HSE run on lithium zinc phosphide (space group F-43m, no. 216) finished: computed lowest direct bandgap = 2.603 eV
GW (G0W0 from PBEsol) run on CsI (space group Fm-3m) finished: computed lowest direct bandgap = 6.125 eV; vs lab value: CsI (B2 (CsCl type), Pm-3m): band gap = 6.4 eV (at zero pressure)
GGA-PBEsol run on rock-salt lead selenide (remark: doubtful: the gap is so narrow that the bands may be crossed or inverted) finished: computed lowest direct bandgap = 0.108 eV; vs lab value: smallest direct gap = 0.29 eV (rocksalt, 300 K, direct)
HSE06@PBE run on InAlP2 (space group P-4m2), -3.6% uniaxial strain along [100], other dimensions held finished: computed lowest direct bandgap = 2.216 eV; vs lab value: Al0.5In0.5P (alloy, F-43m): smallest direct gap = 2.69 eV (film, 5 K)
HSE run on half-Heusler ScNiSb finished: computed lowest direct bandgap = 1.660 eV
r2SCAN+rVV10 run on NaTlS2 (space group R-3m, no. 166) finished: computed lowest direct bandgap = 1.205 eV
LDA run on lithium iodide (space group Fm-3m, no. 225) finished: computed lowest direct bandgap = 4.042 eV; vs lab value: band gap = 6.1 eV (rock salt, mostly low-temperature values)
r²SCAN run on cubic boron arsenide, uniaxially strained by -0.75% along [110] finished: computed lowest direct bandgap = 3.321 eV; vs lab value: unstrained BAs (zinc blende, F-43m): smallest direct gap = 4.12 eV (300 K, spectroscopic ellipsometry)
HSE run on delafossite CuGaO2 (space group R-3m), +1% biaxial strain in the (0001) plane finished: computed lowest direct bandgap = 3.755 eV; vs lab value: unstrained CuGaO2 (Pna21): band gap = 1.47 eV (powder, diffuse reflectance absorption edge)
GW (G0W0 from PBE) run on brucite (MgH2O2), at 3 GPa finished: computed lowest direct bandgap = 7.883 eV
GGA-PBEsol run on ZnTe (space group F-43m) finished: computed lowest direct bandgap = 1.236 eV; vs lab value: band gap = 2.26 eV (298 K)
GFN1-xTB (tight binding) run on anatase titanium dioxide, at 1.5 GPa finished: computed lowest direct bandgap = 1.768 eV; vs lab value: TiO2 (anatase, I41/amd) at ambient pressure: smallest direct gap = 3.5 eV
HSE06@PBE run on LaBi2O4Cl (space group P4/mmm, no. 123), at the lattice parameters of YBi2O4Cl finished: computed lowest direct bandgap = 2.743 eV; vs lab value: unstrained LaBi2O4Cl (P21/c): band gap = 2.79 eV (powder, optical absorption edge)
GGA-PBEsol run on ordered In0.25Al0.75P (space group P-4m2, no. 115), at the lattice parameters of InGa3P4 finished: computed lowest direct bandgap = 1.452 eV
HSE06+D3(BJ) run on 2H-SiC (space group P63mc), at 2 GPa finished: computed lowest direct bandgap = 5.104 eV; vs lab value: SiC (3C, F-43m) at ambient pressure: smallest direct gap = 6.0 eV (298 K)
HSE06@PBE run on sphalerite zinc selenide, -1.6% (001) biaxial strain finished: computed lowest direct bandgap = 2.403 eV; vs lab value: unstrained ZnSe (F-43m): band gap = 2.6 eV (0 K)